Q: What does r²SCAN+rVV10 give for Pb4Sb2S5Te2 (R-3m) (-1.6% uniaxial strain parallel to [1-100])?
A: The computed band gap is 0.44 eV.

Task: estimate the DFT (PBEsol) result for Ti2SiGe (P21/m).
Answer: computed band gap 0.00 eV

Task: estimate the GW (G0W0 from PBE) result for half-Heusler CoTiAs.
Answer: computed band gap 1.67 eV

Q: What does HSE03 give for GaSBr (Pmmn) (lattice fixed to that of CrSBr)?
A: The computed band gap is 1.76 eV.

Task: estimate the PBEsol0 result for HfSeS (P-3m1) (+1.5% biaxial strain in the (0001) plane).
Answer: computed band gap 1.69 eV

Q: What does WC give for Ru3Si (Fm-3m)?
A: The computed band gap is 0.00 eV.

Experiment gives ZnMgO2 (alloy, P63mc) a band gap of 4.5 eV (film).
Q: What does DFT (LDA) give for ZnMgO2 (R-3m) (+1% uniaxial strain parallel to [0001])?
A: The computed band gap is 2.20 eV.

Experimentally, V2CuS4 (spinel, Fd-3m) at ambient pressure has a band gap of 0 eV (a metal, no gap).
Task: estimate the HSEsol result for thiospinel V2CuS4 (pressure: 3 GPa).
Answer: computed band gap 0.00 eV

Task: estimate the DFT (LDA) result for ScTiBe2Si2 (P-3m1) (pressure: 4 GPa).
Answer: computed band gap 0.00 eV

Experimentally, MgO (Fm-3m) has a band gap of 7.8 eV (direct).
Q: What does WC give for MgO (Pm-3n)?
A: The computed band gap is 2.85 eV.

Q: What does DFT (PBEsol) give for VGeSi (F222)?
A: The computed band gap is 0.00 eV.

Q: What does r²SCAN0 give for Zr2PbBaO6 (P4/mmm)?
A: The computed band gap is 5.67 eV.

Q: What does SCAN give for NiPt2Ru (P4/mmm) (uniaxial [110] strain of -3.6%, laterally clamped)?
A: The computed band gap is 0.00 eV.

Q: What does vdW-DF2 give for Ge3Sn3Si2 (Cm) (pressure: 3 GPa)?
A: The computed band gap is 0.00 eV.

Task: estimate the hybrid DFT (HSE06) result for sodium bisulfide (P21/m) ([001]–[010] shear strain: +3.6%).
Answer: computed band gap 4.43 eV

Q: What does GLLB-SC give for AlScN2 (P4/mmm) ((100) biaxial strain, ε = +1.2%)?
A: The computed band gap is 2.21 eV.

Task: estimate the rev-vdW-DF2 result for Sn2CGe (Pm).
Answer: computed band gap 0.00 eV

Q: What does DFT (r2SCAN) give for SnHgSeTe (P4/mmm) (lattice fixed to that of PbSnSeTe)?
A: The computed band gap is 0.00 eV.

Q: What does LDA+SOC give for a 2D slab of tantalum(IV) sulfide?
A: The computed band gap is 0.00 eV.

Q: What does GLLB-SC give for lead titanium oxide (R32) (lattice fixed to that of PbSnO3)?
A: The computed band gap is 2.09 eV.

Task: estimate the HSE06@PBE result for Al5InSb6 (C222) (+1.2% uniaxial strain parallel to [100]).
Answer: computed band gap 1.63 eV

Q: What does HSE06@PBE give for AlLu3O6 (Pm)?
A: The computed band gap is 3.82 eV.

Q: What does DFT (LDA) give for As3Sb (Pm)?
A: The computed band gap is 0.00 eV.

Q: What does DFT (PBE) give for Zn2PI (P-6m2)?
A: The computed band gap is 0.00 eV.